Computed values

Formula & Space group & Case & experiment & Method & Theoretical smallest valence-to-conduction band gap at the same k-point [eV] \\
\hline
wurtzite CdS & P63mc & - & band gap 2.42 eV & PBE0@PBE & 2.826 \\
lanthanum scandate & P$\bar{6}$m2 & lattice parameters set to LaYO$_3$ values & unstrained LaScO3 (Pnma): band gap 6.0 eV (onset of optical conductivity) & GW (G₀W₀@PBE) & 3.333 \\
wurtzite cadmium telluride & P6$_3$mc & - & CdTe (wurtzite, P63mc): band gap 1.53 eV (nanostructure, micro-photoluminescence) & DFT (LDA) & 0.685 \\
2H-silicon carbide & P6$_3$mc & wurtzite starting geometry & SiC (cubic, F-43m): smallest direct gap 6.0 eV (300 K) & DFT-HSE06 & 5.079 \\